DFT results

| formula | space group | case | functional | remark | result | measured |
|---|---|---|---|---|---|---|
| V2RuIrRh8 | C2/m | [100]–[010] shear strain: +1.2% | HSE12s | - | calculated bandgap energy 0.00 eV | - |
| Ge5Si2 | R3m | 6 GPa | r2SCAN | - | average electron effective mass 0.26 m_0 | - |
| L10 PtNi | - | - | SCAN | - | mean density of states in a window of roughly ±0.4 eV centred on EF 0.878 states/eV per atom; near-EF spin polarization -55.53 %; largest local magnetic moment (spin contribution) 1.069 μ_B | Ni0.5Pt0.5 (alloy, Fm-3m): ordered moment 0.28 μB (for Ni, magnetic diffuse neutron scattering) |
| ScPt2Ga7 | I4/mmm | - | PBEsol | - | calculated bandgap energy 0.00 eV | - |
| Sc3CuAu | P2/m | - | vdW-DF3-opt2 | - | formation energy -0.35 eV/atom | - |
| Ni3Sn-type Ni3In | - | biaxially strained by +4.5% in the (0001) plane | CHGNet 0.3.0 (machine-learned potential) | - | E(ε) − E(0) 22.60 meV/atom; mean biaxial stress (tension positive) 5.246 GPa | - |
| Co8NiAg | P3m1 | +3% biaxial strain in the (11-20) plane | EAM (force field) | - | average volume per atom 12.2 Å^3/atom | - |
| C10H4Cl2N4Se4 | P21/c | - | PET-OMat-S+D3(BJ) (machine-learned potential) | doubtful: it relaxed to a cell whose proportions differ from the given one's by over 8% | incompressibility 14 GPa | - |
| Zr2Ag2Ga3Sn | Fmmm | - | r2SCAN+SOC | - | mean density of states in a window of roughly ±0.2 eV centred on EF 0.354 states/eV per atom | - |
| Sr2HfBiO6 | P2_1/c | - | r2SCAN | - | mean density of states in a window of roughly ±0.4 eV centred on EF 0.213 states/eV per atom | - |
| EuMgAl3 | I-4m2 | - | r2SCAN | - | lowest optical-branch frequency at the BZ center (negative for an imaginary mode) 102.1 cm-1 | - |
| wurtzite-derived Mg2PN3 | - | +2.4% strain along the [010] axis, no transverse cell relaxation | HSE06 | - | calculated smallest direct gap 5.715 eV; E(ε) − E(0) 5.466 meV/atom; axial stress under uniaxial loading (tensile positive) 6.931 GPa | - |
| CaCuO2 | Cmmm | biaxially strained by +1.5% in the (010) plane | HSE06 | - | average volume per atom 12.1 Å^3/atom | - |
| FeRhPt4 | Amm2 | - | PBEsol | - | average volume per atom 14.4 Å^3/atom | - |
| Ge2Bi2Te5 | P1 | - | GW (G0W0@r2SCAN) | - | calculated bandgap energy 0.35 eV | - |
| LaMgPS | R-3m | - | PET-MAD-S 1.6 (machine-learned potential) | - | elastic modulus C44 36.84 GPa; ν_VRH 0.299; polycrystalline P-wave velocity 4.908 km s⁻¹; isotropic aggregate VS 2.626 km s⁻¹; θD from elastic constants 299.4 K | - |
| V7Mn | I4/mmm | - | HSE06 | - | average volume per atom 12.6 Å^3/atom | - |
| SnSi5C6 | P-4m2 | - | SCAN | doubtful | hole effective mass (harmonic mean over directions) 0.559 m_0 | - |
| Fe2Co5 | R-3m | - | r2SCAN+rVV10 | - | mean density of states in a window of roughly ±0.2 eV centred on EF 0.743 states/eV per atom; near-EF spin polarization -65.45 %; largest local magnetic moment (spin contribution) 2.852 μ_B | - |
| Li2NaTa3O9 | P-3m1 | - | LDA | - | calculated bandgap energy 2.16 eV | - |
| Sr2Ag2CuO2Se2 | I4/mmm | - | MACE-MPA-0 (machine-learned potential) | - | lowest optical-branch frequency at the BZ center (negative for an imaginary mode) 48.26 cm-1 | - |
| Li3AsS3Te | R3m | - | r2SCAN | - | formation energy -0.85 eV/atom | - |
| Au2NiSn | R3m | - | SevenNet-0 (machine-learned potential) | without LO-TO splitting | ω_max(Γ) 182 cm-1 | - |
| Hf6C | P-31m | - | HSE12s | - | mean density of states in a window of roughly ±0.2 eV centred on EF 0.430 states/eV per atom | - |